rVV10 run on ReMoO6 in #38 finished: heat of formation = -1.87 eV/atom
r²SCAN run on SiC in #8 finished: DOS within ~0.2 eV of EF = 0.207 states/eV per atom
PET-OMat-S (machine-learned potential) run on IrNiSi4 in R-3m finished: Hill-averaged shear modulus GH = 33.18 GPa, VRH-averaged elastic modulus E = 93.00 GPa, elastic tensor component C11 = 195.4 GPa, elastic tensor component C12 = 131.6 GPa, elastic tensor component C13 = 137.4 GPa, elastic tensor component C33 = 213.9 GPa
GGA-PBE run on CsKCr4As4 in #12, at 2 GPa finished: DOS within ~0.2 eV of EF = 0.325 states/eV per atom
PET-MAD-S 1.6 (machine-learned potential) run on RhGe in #221, +6.75% [110]/[001] shear strain finished: elastic strain energy = 6.164 meV per atom, shear stress = 2.288 GPa
GGA-PBE run on NiAu2O4 in I41/a, +1% biaxial strain in the (001) plane finished: ε⊥ (normal to the (001) plane) = -0.947 %
GGA-PBE run on Na2Sb2O3Se in #44 finished: hole effective mass (harmonic mean over directions) = 0.778 mₑ
GGA-PBE run on Ru4GeSi3 in R3, +4.5% biaxial strain in the (11-20) plane finished: elastic strain energy = 57.52 meV per atom, average in-plane stress (σxx + σyy)/2 (tensile > 0) = 13.97 GPa
PET-OMat-S (machine-learned potential) run on Nb3W3Co6Ni in #8 finished: average volume per atom = 13.3 Å3/atom
GGA-PBEsol run on AgBiPCl in Pmn21 finished: unit cell dimension a = 4.073 Å, unit-cell parameter b = 10.51 Å, c-axis length = 4.338 Å, density = 6.856 g/cm³, mean NN distance = 2.524 Å
rev-vdW-DF2 run on SrTiO3 in #99 (remark: doubtful) finished: hole effective mass (harmonic mean over directions) = 1.176 mₑ
GGA-PBE run on Sn3Se2Te in #164, biaxial ε∥ = +0.75%, (0001) plane (remark: without LO-TO splitting) finished: maximum zone-center phonon frequency (no LO-TO splitting) = 144 cm-1
GGA-PBE run on Zr2N2O in #139 (remark: doubtful) finished: CBM effective mass = 0.34 mₑ
GGA-PBE run on Fe3CdSn in #160, (0001) in-plane biaxial strain of +1.5%, no out-of-plane cell relaxation finished: net spin moment = 1.31 μB/atom
GGA-PBE run on monoclinic InGaO3 in #12, biaxial ε∥ = -1.5%, (001) plane finished: calculated bandgap = 1.78 eV [expt.: unstrained InGaO3 (β-Ga2O3 type, C2/m): band gap 3.3 eV (approximate)]
GGA-PBE run on WMoAl10 in P312 finished: heat of formation = -0.20 eV/atom
Stillinger-Weber (force field) run on zinc-blende ZnS, biaxial ε∥ = +1%, (111) plane finished: elastic strain energy = 1.155 meV per atom, average in-plane stress (σxx + σyy)/2 (tensile > 0) = 0.921 GPa
GGA-PBE run on CdZnS2 in P3m1, +1.5% uniaxial strain along [1-100], other dimensions held finished: min. optical phonon freq. at Γ (imag. as negative) = 53.54 cm-1
non-SCC DFTB (tight binding) run on SiO2 in P6222, -1% biaxial strain in the (11-20) plane finished: average volume per atom = 12.9 Å3/atom [expt.: unstrained SiO2 (P6222): volume 13.23 Å³/atom (diffraction)]
PET-OMAD-S (machine-learned potential) run on Li2HCl in P4/mbm finished: heat of formation = -0.90 eV/atom
r²SCAN run on MoIrSiGe in #25, at 3 GPa finished: longest Si bond length in the first coordination shell = 3.072 Å, volume change = -1.228 %
r²SCAN run on Hf3Bi in #194 finished: average volume per atom = 22.3 Å3/atom
LDA run on LaYAl2O6 in R32, -2.4% biaxial strain in the (0001) plane finished: calculated bandgap = 4.39 eV
PBE+D4 run on GaAlO3 in #160, biaxial ε∥ = -1%, (0001) plane finished: average volume per atom = 9.7 Å3/atom
r²SCAN run on TiFe3O6 in #146 finished: net spin moment = 0.40 μB/atom
GGA-PBE run on LuFeAl2O6 in R32 (remark: not the ground state) finished: density = 6.454 g/cm³, mean NN distance = 1.928 Å, unit cell dimension a = 5.160 Å, c-axis length = 12.75 Å, average of the 3 shortest interatomic distances from the Fe site = 1.970 Å
PET-OMAD-S (machine-learned potential) run on ZrGe3Si2N8 in #5 finished: average volume per atom = 11.2 Å3/atom
LDA run on ZrTiN in #65, [010] axis strained by +2%, remaining dimensions unchanged finished: calculated bandgap = 0.00 eV
GGA-PBEsol run on W3MoC4 in Imm2, +1.5% uniaxial strain along [100] finished: DOS within ~0.2 eV of EF = 0.166 states/eV per atom, elastic strain energy = 3.903 meV per atom, uniaxial stress (tension positive) = 8.860 GPa
LDA run on In2SSe2 in P-3m1 finished: heat of formation = -0.53 eV/atom
r²SCAN run on Ca2Mg2Fe9O17 in #1 finished: net spin moment = 0.47 μB/atom
GGA-PBE run on wurtzite GaAs in P63mc finished: K0 = 61 GPa [expt.: GaAs (F-43m): bulk modulus 74.8 GPa]